TaHf2C3 [No. 71], (103) surface plane by r2SCAN -> WF 3.48 eV
MgCdS2 [P-4m2] by HSE06 -> volume per atom 24.0 Å^3/atom
Hf3TiGe7TcF32 [No. 1], (2-12) surface plane by r2SCAN+rVV10 (remark: may be polar) -> surface energy γ 0.32 J/m2
AlMoCo2 [No. 225] by r2SCAN -> net magnetization 0.74 μB per atom
NaSr13Ca27AlP28 [P3], no spin by LAK -> mass per unit volume 2.60 g/cm3
Hf3Al [Pm-3m] by r2SCAN -> average vacancy-set energy 2.31 eV
TiPdO3 [No. 148], (10-14) surface plane, on: cation by r2SCAN+U -> ΔE_ads(CO) at a metal/metalloid cation site -1.52 eV, ΔE_ads(H2O) at a metal/metalloid cation site -0.99 eV, adsorption energy difference (CO minus H2O) at a metal or metalloid cation site -0.53 eV
Hf2N2Po [P-4m2] by r2SCAN (remark: with spin-orbit coupling) -> energy above the convex hull of competing phases 92 meV atom⁻¹
Hf11AuZn12O36 [No. 1], (101) surface plane by r2SCAN (remark: may be polar) -> surface energy γ 1.47 J/m2
AlGaZnLi2S5 [No. 5] by HSEsol -> calculated E_g (direct) 4.08 eV, mass per unit volume 2.88 g/cm3, energy above the convex hull of competing phases 15 meV atom⁻¹
B2 AlIr by r2SCAN -> formation enthalpy -1.04 eV atom⁻¹ [experimental value: formation enthalpy = -185 kJ/mol, or -0.961 eV per atom (give or take 0.018, by direct synthesis calorimetry)]
RhLaGe3 [No. 223], (110) surface plane by r2SCAN -> WF 3.49 eV
hexagonal MoTe2 by HSE06 -> calculated band gap 1.20 eV [experimental value: band gap = 1.0 eV (single crystal, resistivity versus temperature)]
Pt5Mg5BiAgLa12O36 [No. 2] by HSEsol -> calculated band gap 2.92 eV
InVTiC [No. 186] by PBEsol -> modulus of elasticity in shear 94 GPa, elastic modulus 230 GPa
Cu2ZrScAs3 [No. 11], (001) surface plane by r2SCAN -> surface energy γ 0.62 J/m2
Ga4Pt3Cs [No. 123] by r2SCAN -> K_0 35 GPa
forsterite (Mg2SiO4) [No. 62] by r2SCAN+U, scaled to measurement -> r2SCAN+U-derived photon energy of Mn(II) emission 1.94 eV
Ti5Mg3Li2O3N5F2 [No. 123] by r2SCAN -> volume per atom 9.2 Å^3/atom
BiOSe [I4/mmm], neutral Bi vacancy by r2SCAN -> vacancy-induced Δμ_tot 0.00 Bohr magnetons
NaLaTi2O6 [Cmcm] by DD-RSH-CAM with spin-orbit coupling -> calculated band gap 4.46 eV
Zr3Sn2B4 [P-3m1] by r2SCAN -> volume per atom 14.6 Å^3/atom
OsMoWB [No. 36] by r2SCAN -> modulus of elasticity in shear 153 GPa, elastic modulus 400 GPa
PbSnO3 [Imma] by r2SCAN -> volume per atom 13.5 Å^3/atom [experimental value: PbSnO3 (Fd-3m): volume = 15.39 Å³/atom (diffraction)]
La5Se2S5 [No. 12] by PBEsol -> formation enthalpy -2.14 eV atom⁻¹
GaBeRu3Si [No. 156] by r2SCAN -> K_0 245 GPa
half-Heusler IrTiSb, hydrogen at an interstitial site (H_i) by r2SCAN, against HSE06's band edges -> donor energy level below the bottom of the conduction band 0.33 eV, acceptor ionisation energy (E_A − E_V) 1.36 eV, deepest defect level measured from the nearest band edge 0.33 eV
NiCu3O6 [No. 65] by r2SCAN -> mass per unit volume 5.90 g/cm3, energy above the convex hull of competing phases 107 meV atom⁻¹, cohesive energy (E_coh) 3.97 eV atom⁻¹, density of states at the Fermi level 0.19 per eV per atom
CdMg3Te4 [No. 31], (010) surface plane, against: water by band alignment (HSE06, as a correction to r2SCAN+rVV10) (remark: about 0.4 eV more on a face of like energy) -> HER driving force of conduction-band electrons at pH 7 from HSE06 0.80 eV
TeSe5 [No. 5] by r2SCAN+rVV10 -> K_0 22 GPa
MoYSbO6 [No. 113] by r2SCAN+U+rVV10 -> formation enthalpy -2.42 eV atom⁻¹
AuBiO2 [No. 71] by r2SCAN -> net magnetization 0.00 μB per atom